| compound | symmetry | case | measured | method | remark | result |
|---|---|---|---|---|---|---|
| SnPb2STe2 | C2/m | chemically ordered, C2/m | - | r²SCAN | doubtful: the gap is so narrow that the bands may be inverted | reciprocal of the direction-averaged inverse hole effective mass 0.093 m_0 |
| MoCo3Si4 | R3 | +0.5% (0001) biaxial strain | - | GFN1-xTB (tight binding) | - | V/N 13.1 Å^3/atom |
| Mn5Ni7 | Cmmm | - | - | MACE-MPA-0 (machine-learned potential) | without LO-TO splitting | highest phonon wavenumber at q = 0 (without LO–TO splitting) 201 cm⁻¹ |
| MnCo2Zn3 | Cmmm | - | - | MACE-MPA-0 (machine-learned potential) | - | V/N 12.8 Å^3/atom |
| Cs2Rb2Mg4Sb3As | I4mm | same cell size and shape as Cs2K2Mg4Sb3As | - | PET-OMAD-S (machine-learned potential) | - | modulus of rigidity (Hill average) 12.54 GPa; Young's modulus E in the Hill approximation 31.89 GPa; C11 53.20 GPa; C12 8.11 GPa; C13 14.98 GPa; C33 30.58 GPa |
| CsKS | Pnma | same cell size and shape as RbKS | - | HSE06 | doubtful | reciprocal of the direction-averaged inverse hole effective mass 1.528 m_0 |
| HgSbAs | P3m1 | - | - | rev-vdW-DF2 | - | mass per unit volume 8.275 g/cm3; mean nearest-neighbor separation 2.865 Å; a 4.003 Å; c 5.746 Å; minimum distance from Hg to any other atom 3.065 Å |
| In4Ga3AlSb8 | P-4m2 | - | - | r2SCAN0 | - | lowest photon energy hν with α ≥ 10 μm⁻¹ 2.277 eV; R(589 nm) 35.61 %; refractive index at a wavelength of 589 nm 3.933; optical constant k at λ = 193 nm 2.757 |
| VWFe4 | F-43m | - | - | BEEF-vdW | doubtful | electronic density of states near the Fermi level (within about 0.2 eV) 1.451 states/eV per atom; spin polarisation near the Fermi level -8.09 %; largest local magnetic moment (spin contribution) 1.463 μ_B |
| Ga2Al5N4Bi3 | R3m | - | - | PBEsol | without LO-TO splitting | highest phonon wavenumber at q = 0 (without LO–TO splitting) 760 cm⁻¹ |
| Ti2WAl3 | Cmmm | - | - | PBEsol | - | electronic density of states near the Fermi level (within about 0.2 eV) 0.658 states/eV per atom |
| Zr2InN | P63/mmc | -1.6% biaxial strain in the (0001) plane | unstrained Zr2InN (MAX phase, P63/mmc): a = 3.27, c = 14.83 Å; unstrained Zr2InN (P63/mmc): density 7.53 g/cm³ (theoretical density from lattice parameters) | r²SCAN | - | a 3.240 Å; c 15.09 Å; mass per unit volume 7.535 g/cm3; mean nearest-neighbor separation 2.477 Å; minimum first-shell distance around N 2.261 Å; largest N–ligand distance in the first coordination shell 2.261 Å |
| FeCo4AgGa2 | P4/mmm | - | - | SCAN+rVV10 | doubtful: it includes the strain energy of another functional's geometry | ΔHf -0.04 eV per atom |
| KMgBiI6 | P312 | +1% (0001) biaxial strain | - | r2SCAN+rVV10 | - | calculated bandgap energy 3.05 eV |
| BaSnF6 (barium hexafluorostannate) | Fm-3m | - | - | PET-MAD-S 1.6+D3(BJ) (machine-learned potential) | - | V/N 23.8 Å^3/atom |
| Ti6Co5Ir | Immm | uniaxial [010] strain of +1% | - | HSE06 | - | V/N 14.0 Å^3/atom |
| Y2SSe2 | R3m | - | - | LDA | - | reciprocal of the direction-averaged inverse hole effective mass 0.880 m_0 |
| RuAgF6 | P-31c | at 5 GPa | - | HSE06 | - | ΔV/V0 -23.42 % |
| Nb4RuAlC2 | P-6m2 | - | - | PET-OMat-S (machine-learned potential) | without LO-TO splitting | highest phonon wavenumber at q = 0 (without LO–TO splitting) 628 cm⁻¹ |
| LiCdPS4 | I-4 | - | - | r²SCAN | - | ΔHf -0.77 eV per atom |
| YBiO3 | P-3m1 | - | - | r²SCAN | - | electron band mass 0.57 m_0 |
| CaZn2O3 | Immm | - | - | LDA | without LO-TO splitting | highest phonon wavenumber at q = 0 (without LO–TO splitting) 651 cm⁻¹ |
| BaCaY2O8 | Cm | - | - | MACE-MPA-0 (machine-learned potential) | - | V/N 15.6 Å^3/atom |
| TaSn3S4Te4 | Pm | - | - | optPBE-vdW | - | electronic density of states near the Fermi level (within about 0.4 eV) 0.317 states/eV per atom |
| ScHfAs | P4/nmm | - | - | r²SCAN | - | electronic density of states near the Fermi level (within about 0.2 eV) 0.744 states/eV per atom; modulus of rigidity (Hill average) 57.40 GPa; Young's modulus E in the Hill approximation 146.5 GPa; C11 151.1 GPa; C12 91.28 GPa; C13 71.06 GPa |
| AgC2N3 (silver(I) dicyanamide) | Cmcm | - | - | PET-MAD-S 1.6+D3(BJ) (machine-learned potential) | - | bulk modulus K 23 GPa |
| TaTe2 (tantalum(IV) telluride) | Fmm2 | - | TaTe2 (C2/m): volume 26.32 Å³/atom (diffraction) | rVV10 | - | V/N 28.5 Å^3/atom |
| PbSnS2 | Amm2 | - | - | HSE06 | - | calculated min. direct gap 1.313 eV |
| LaBi | P4/mmm | at 3 GPa | - | r²SCAN | - | electronic density of states near the Fermi level (within about 0.2 eV) 0.383 states/eV per atom |
| Pt5Cu | Amm2 | - | - | HSE06 | doubtful: it includes the strain energy of another functional's geometry | ΔHf -0.04 eV per atom |
| C7H6N4Te | P-1 | - | - | DD-RSH-CAM | - | calculated bandgap energy 3.78 eV |
| Ti3B2O | Immm | - | - | HSE06 | - | calculated bandgap energy 0.00 eV |